Computed values

PbSnAsF (Amm2); SCAN; calculated band gap: 0.00 eV
monoclinic Fe3Se4 (triiron tetraselenide) (C2/m), spins alternating (010) planes; PBEsol; volume: 15.0 Å³/atom [experiment: Fe3Se4 (C2/m): volume = 17.70 Å³/atom (diffraction)]
monoclinic CoIr7Sc4 (C2/m), +2.4% uniaxial strain along [001]; PBEsol; volume: 16.1 Å³/atom
YSc2InN4 (Pmm2); PBEsol; volume: 12.3 Å³/atom
Pt4PbBi2Sb (Pmm2); PBE; lattice constant a: 4.365 Å; lattice constant b: 5.567 Å; lattice constant c: 7.573 Å; density: 13.78 g/cm³; mean distance to the nearest neighbour: 2.812 Å; shortest distance from Pb to its first shell of neighbours: 2.916 Å
monoclinic Ge2NiPd (P2_1/m), +1% biaxial strain in the (001) plane; PBEsol; density of states within about 0.2 eV of the Fermi level: 0.310 states/eV per atom; energy relative to the unstrained cell: 1.613 meV/atom; mean in-plane stress, positive in tension: 1.868 GPa
monoclinic ordered Sn0.375Si0.125Ge0.5 (Cm), +1% biaxial strain in the (001) plane; GFN1-xTB (tight binding); energy relative to the unstrained cell: 1.407 meV/atom; mean in-plane stress, positive in tension: 0.827 GPa
KCdI3 (Pm-3m), at 8 GPa; LDA; density of states within about 0.2 eV of the Fermi level: 0.209 states/eV per atom
tetragonal WO2 (tungsten(IV) oxide) (P4_2/mnm), on the lattice of SnO2; PBEsol; lowest optical phonon at the zone centre (negative if imaginary): -368.0 cm⁻¹
trigonal ordered W0.5Mo0.5N (P3m1), P3m1 order with 12% unlike pairs; optB88-vdW (remark: doubtful: it includes the strain energy of another functional's geometry); energy relative to the P3m1 order with 6% unlike pairs: 17.40 meV/atom
monoclinic ordered SnGe1.5Si0.5N4 (Pm); PBE (remark: doubtful); hole mass (harmonic mean over directions): 1.690 m_e
tetragonal Ba4MnO5 (I4/m); PBE+U; calculated gap between filled and empty bands at the mesh's k-points, which can be wider than the band gap (0 if under 0.1 eV): 2.05 eV
GaAs (gallium monoarsenide), 2D sheet; RPBE (remark: doubtful); density of states within about 0.2 eV of the Fermi level: 0.099 states/eV per atom
In2GaSb3 (P3m1); PET-MAD-S 1.6 (machine-learned potential) (remark: without LO-TO splitting); highest zone-center phonon: 205 cm-1
rhombohedral GaO3Sc (R3c); LDA; calculated smallest direct gap: 4.053 eV
tetragonal ordered Hf0.4Ti0.6N (I4/mmm); r²SCAN; formation energy: -1.97 eV/atom
monoclinic ordered Hg0.125Mg0.875S0.75Se0.25 (Cm); PBE; volume: 24.5 Å³/atom
tetragonal ordered MnS0.5Se0.5 (P4mm); rVV10; volume: 20.9 Å³/atom
hexagonal InTe (indium(II) telluride) (P6_3/mmc); SevenNet-0+D3(BJ) (machine-learned potential) (remark: without LO-TO splitting); highest zone-center phonon: 206 cm-1
tetragonal ordered Zr0.5Ti0.5Cu (P4mm), +1% biaxial strain in the (001) plane; PBEsol; lattice constant a: 4.433 Å; lattice constant c: 9.450 Å; density: 7.140 g/cm³; mean distance to the nearest neighbour: 2.669 Å; shortest distance from Cu to its first shell of neighbours: 2.591 Å; longest distance from Cu to its first shell of neighbours: 3.168 Å
Y2HfTiO7 (Cm); r²SCAN; calculated band gap: 3.18 eV
titanium(IV) oxide(B) (C2/m), +3.6% uniaxial strain along [010], other dimensions held; GFN1-xTB (tight binding); energy relative to the unstrained cell: 9.033 meV/atom; uniaxial stress, positive in tension: 7.134 GPa
tetragonal MgSb2 (I4/mmm); PET-OMat-S (machine-learned potential) (remark: doubtful: it relaxed to a cell whose proportions differ from the given one's by over 8%); formation energy: 0.01 eV/atom
ZrS2 (P21/c); HSE06@PBE; calculated smallest direct gap: 1.935 eV